D022 TaPt3 (I4/mmm, #139) | GGA-PBEsol | lowest zone-centre optic mode frequency (negative when imaginary) 117.4 1/cm
rhombohedral GeSbTe3 (R3m, #160) | rVV10 | E_form -0.07 eV atom⁻¹
tetragonal LaLu2In (P4/mmm, #123) | MACE-MPA-0 (machine-learned potential) | E_form -0.22 eV atom⁻¹
CsKSb2SSe3 (P1) | LAK | E_form -0.81 eV atom⁻¹
orthorhombic La5Si (Cmmm, #65) | PET-OMat-S (machine-learned potential) | lowest zone-centre optic mode frequency (negative when imaginary) 41.56 1/cm
triclinic Na3InI5Cl (P1, #1) | r²SCAN | crystal density 3.943 g/cm³ | average nearest-neighbor distance 2.836 Å | a 7.747 Å | lattice constant b 7.846 Å | cell parameter along the c axis 7.968 Å | mean bond length at the Cl site for 4-fold coordination 2.772 Å
monoclinic YSc3Al4Sn4 (Cm, #8) | r2SCAN+rVV10 | electronic DOS in a window of about ±0.4 eV centered on the Fermi energy 0.382 states/eV per atom
trigonal HfV3Si2C6 (P3m1, #156) | r²SCAN | crystal density 5.412 g/cm³ | average nearest-neighbor distance 1.925 Å | a 3.192 Å | cell parameter along the c axis 15.98 Å | average V-site bond length (4 nearest neighbors) 1.955 Å
cubic La3YO (Pm-3m, #221), pressure: 2 GPa | r²SCAN | lowest zone-centre optic mode frequency (negative when imaginary) 86.45 1/cm
CaMgPO4F (C2/c) | revM11 | theoretical E_gap 13.54 eV
cubic MnIn4 (Im-3m, #229) | MVS | net magnetization 0.00 μB per atom
Ba2HfZrO6 (Fm-3m), -3% biaxial strain in the (001) plane | GGA-PBEsol | V/N 13.8 A^3/atom
trigonal LaPtSbO6 (P312, #149), +0.8% (0001) biaxial strain | GGA-PBEsol | E_strained − E_unstrained 1.336 meV per atom | mean in-plane stress σ_∥ (positive = tensile) 1.933 GPa
monoclinic BaNi2Ga2 (C2/m, #12) | GGA-PBEsol | V/N 19.8 A^3/atom
hexagonal LiIBr2 (P63/mmc, #194), -2% uniaxial strain parallel to [1-100] | GGA-PBEsol | theoretical E_g (direct) 0.521 eV
monoclinic AlGa2PO7 (Cm, #8) | r2SCAN+D4 (remark: doubtful) | directional harmonic mean hole mass ⟨1/m_h*⟩⁻¹ 2.539 m_e
cubic CoSnSb (F-43m, #216) | WC | electronic DOS in a window of about ±0.2 eV centered on the Fermi energy 0.553 states/eV per atom | mean Fermi speed 4.469 10⁵ m/s
rhombohedral HgGa2Se2 (R-3m, #166) | WC | theoretical E_g (direct) 1.327 eV
tetragonal Sn2CuIn (P4/mmm, #123), in the Ag2CuIn lattice | HSE | electronic DOS in a window of about ±0.2 eV centered on the Fermi energy 0.349 states/eV per atom
FeSi-type RuSi, +1% uniaxial strain parallel to [110] | r²SCAN | theoretical E_g (direct) 0.407 eV; vs observed: unstrained RuSi (P213): band gap 0.31 eV (activated resistivity)
orthorhombic TiMoPtAl5 (Pmm2, #25) | PET-OMat-S (machine-learned potential) | compression modulus 133 GPa
orthorhombic BaSi2 (Pnma) | PET-OMat-S (machine-learned potential) | V/N 29.7 A^3/atom; vs observed: volume 29.03 Å³/atom (diffraction)
Zn2SeS (Cm) | r²SCAN | crystal density 4.754 g/cm³ | average nearest-neighbor distance 2.364 Å | a 6.760 Å | lattice constant b 11.70 Å | cell parameter along the c axis 6.405 Å | β (conventional cell) 90.00 degrees
cubic TiAuAl (F-43m, #216), in the ZrAuAl lattice | PBE0 | theoretical E_gap 1.86 eV